{"formula": "Cu2Hg2Cd2In2SnS9", "sg": "P1", "xc": "r2SCAN+rVV10", "bulk modulus B [GPa]": 58}
{"formula": "anti-Th3P4-type Pr4As3", "xc": "r2SCAN", "relative spread of the superconducting gap Δk across the Fermi surface in r2SCAN [%]": 23, "clean-limit coherence length (r2SCAN) [nm]": 27, "λL (clean limit, r2SCAN) [nm]": 110, "λ⟨ω²⟩ (r2SCAN) [meV²]": 144, "ωln [meV]": 10.8}
{"formula": "MgPo", "sg": "F-43m, cubic", "xc": "r2SCAN", "modulus of elasticity in shear [GPa]": 12, "E [GPa]": 31}
{"formula": "Sc3Rh4Al", "sg": "P4/mmm, tetragonal", "xc": "r2SCAN", "heat of formation [eV atom⁻¹]": -1.09}
{"formula": "Rb4Hg3Zn3Ge2Se12", "sg": "C2/c, monoclinic", "xc": "r2SCAN", "mean atomic volume [Å^3/atom]": 29.8}
{"formula": "RuGaAl", "sg": "Fdd2, orthorhombic", "xc": "r2SCAN", "modulus of elasticity in shear [GPa]": 110, "E [GPa]": 276}
{"formula": "Ba3MgTe2S3", "sg": "P63/m, hexagonal", "xc": "r2SCAN+rVV10", "modulus of elasticity in shear [GPa]": 16, "E [GPa]": 41}
{"formula": "NF3", "sg": "P213", "case": "(221) surface", "xc": "r2SCAN+rVV10", "E_surf [J/m^2]": 0.07}
{"formula": "RbGaTe2", "sg": "C2/c, monoclinic", "xc": "r2SCAN+rVV10", "mean atomic volume [Å^3/atom]": 37.4}
{"formula": "Sr2ScGaO5", "sg": "Ima2, orthorhombic", "case": "temperature: 300", "xc": "Boltzmann equation in PET-MAD, on a structure that the potential relaxed and DFT didn't", "wave-like tunneling fraction of κL at room temperature from the Boltzmann transport equation with a machine learning potential [%]": 20.51, "fraction of the scattering of heat-carrying phonons arising from four-phonon (4ph) processes at room temperature in a Boltzmann transport calculation with a machine learning interatomic potential (MLIP) [%]": 9.7, "MFP below which phonons contribute 50% of κ_lat at room temperature (ML potential, BTE) [nm]": 16.9, "a-axis lattice thermal conductivity at room temperature (BTE, machine-learned potential) [W/m·K]": 2.59, "κ_lat along the b axis at room temperature from the phonon Boltzmann equation with a machine-learned potential [W/m·K]": 2.93, "κL,c(300 K) from MLIP + phonon BTE [W/m·K]": 2.96}
{"formula": "GaVO3", "sg": "R-3, rhombohedral", "xc": "r2SCAN+U", "net magnetic moment μ [μB/atom]": 0.00}
{"formula": "BaMn2Te6", "sg": "I4/mmm, tetragonal", "xc": "r2SCAN+rVV10", "calculated VBM–CBM gap [eV]": 0.00}
{"formula": "RbTlZnSiTe4(11-2) surface", "sg": "C2/c, monoclinic", "xc": "r2SCAN", "E_surf [J/m^2]": 0.14}
{"formula": "zircon GdVO4", "xc": "HSE06", "calculated VBM–CBM gap [eV]": 4.52}
{"formula": "Ac2MnO4", "sg": "P42/ncm, tetragonal", "case": "element: O", "xc": "harmonic phonons (r2SCAN+U, with PBEsol+U's Born charges)", "minimum Γ-point optical phonon frequency using r2SCAN with a Hubbard U correction (imaginary modes negative) [cm⁻¹]": 56, "ω_max(Γ) (r2SCAN+U, no LO-TO splitting) [cm⁻¹]": 634, "minimum phonon frequency over cell-doubling q-points calculated with r2SCAN+U (negative values indicate imaginary modes) [cm⁻¹]": 21, "frequency of the most unstable phonon mode from r²SCAN+U (negative, or 0 if all modes are stable) [cm⁻¹]": 0, "upper limit of the r²SCAN+U phonon spectrum [cm⁻¹]": 634, "mean phonon wavenumber at the r²SCAN+U level [cm⁻¹]": 237}
{"formula": "Ta2V4O9", "sg": "P-1, triclinic", "xc": "r2SCAN+U", "calculated density [g/cm^3]": 6.84, "decomposition energy ΔEd (compound minus competing phases) [meV per atom]": 61}
{"formula": "Rb2SnTe4", "sg": "Pnma, orthorhombic", "xc": "r2SCAN+rVV10", "calculated density [g/cm^3]": 4.86, "decomposition energy ΔEd (compound minus competing phases) [meV per atom]": 19, "cohesive energy Ec [eV atom⁻¹]": 2.88}
{"formula": "Zr8Al4C11", "sg": "P63/mmc, hexagonal", "xc": "r2SCAN", "calculated VBM–CBM gap [eV]": 0.00}
{"formula": "WSi2", "sg": "C222, orthorhombic", "xc": "PBEsol", "decomposition energy ΔEd (compound minus competing phases) [meV per atom]": 21, "D(EF) [per eV per atom]": 0.07}
{"formula": "Fe4NiPt", "sg": "P3m1, trigonal", "xc": "G₀W₀@PBEsol", "G0W0/PBEsol hot-electron lifetime at 2 eV [fs]": 2.2, "electron λ_inel (2 eV, G₀W₀ on PBEsol) [nm]": 0.8, "electron λ_inel (5 eV, G₀W₀ on PBEsol) [nm]": 1.1, "PBEsol+G0W0 quasiparticle lifetime of holes 2 eV below the Fermi level [fs]": 2.7, "hole inelastic mean free path at 2 eV (G0W0 on top of PBEsol) [nm]": 0.4, "majority/minority spin ratio of the hot-electron mean free path at 2 eV from one-shot GW on top of PBEsol": 31.6}
{"formula": "WMo2B3", "sg": "Cmcm, orthorhombic", "xc": "r2SCAN+D4", "heat of formation [eV atom⁻¹]": -0.51}
{"formula": "Sc4PtAu3Sn3Sb", "sg": "R3m, rhombohedral", "xc": "r2SCAN+rVV10", "calculated density [g/cm^3]": 9.07, "cohesive energy Ec [eV atom⁻¹]": 4.92}
{"formula": "RbAlO2", "sg": "Pbca, orthorhombic", "case": "temperature: 300", "xc": "Boltzmann equation in PET-MAD, on a structure that the potential relaxed and DFT didn't", "wave-like tunneling fraction of κL at room temperature from the Boltzmann transport equation with a machine learning potential [%]": 55.33, "fraction of the scattering of heat-carrying phonons arising from four-phonon (4ph) processes at room temperature in a Boltzmann transport calculation with a machine learning interatomic potential (MLIP) [%]": 15.6, "MFP below which phonons contribute 50% of κ_lat at room temperature (ML potential, BTE) [nm]": 1.4, "a-axis lattice thermal conductivity at room temperature (BTE, machine-learned potential) [W/m·K]": 1.77, "κ_lat along the b axis at room temperature from the phonon Boltzmann equation with a machine-learned potential [W/m·K]": 2.06, "κL,c(300 K) from MLIP + phonon BTE [W/m·K]": 1.95}
{"formula": "BaScSi(001) surface", "sg": "P4/nmm, tetragonal", "xc": "r2SCAN+rVV10", "work function Φ [eV]": 2.58}
{"formula": "MgTi2O5", "sg": "Cmc21, orthorhombic", "measured": "MgTi2O5 (alloy, Cmcm): band gap 3.4 eV", "xc": "r2SCAN", "calculated VBM–CBM gap [eV]": 3.25}
{"formula": "Be4S5", "sg": "C2/c, monoclinic", "xc": "HSE06", "calculated smallest direct gap [eV]": 3.66}
{"formula": "In4SnTe4", "sg": "I-4, tetragonal", "case": "temperature: 600, bands: hse06, carriers: electrons, doping: 19", "xc": "r2SCAN's bands fitted to HSE06's (with spin-orbit coupling)", "energy gap Eg of the band structure used, at the HSE06+SOC level [eV]": 1.00}
{"formula": "NaTaO2", "sg": "P63/mmc", "xc": "r2SCAN", "heat of formation [eV atom⁻¹]": -2.46}
{"formula": "Y2TeSe", "sg": "R-3m", "xc": "r2SCAN+rVV10", "ωp (E ∥ a) [eV]": 3.74, "ωp,b [eV]": 3.74, "plasma energy along the c direction [eV]": 2.08, "ħω_p (largest principal component) [eV]": 3.74}
{"formula": "BeNb2O4", "sg": "P63/mmc, hexagonal", "xc": "HSE06", "calculated VBM–CBM gap [eV]": 2.36}
{"formula": "Li3Y4MgSn4Bi4", "sg": "P-4m2, tetragonal", "xc": "r2SCAN+rVV10, for the best-conducting or the mean polarisation", "remark": "above a zero of ε1 at 1.75 eV that is too damped to count", "ħω_p of the lowest plasmon (most conductive polarisation or polarisation average) [eV]": 13.79}
{"formula": "TaBeB(10-12) surface", "sg": "P63/mmc, hexagonal", "xc": "r2SCAN", "E_surf [J/m^2]": 3.43}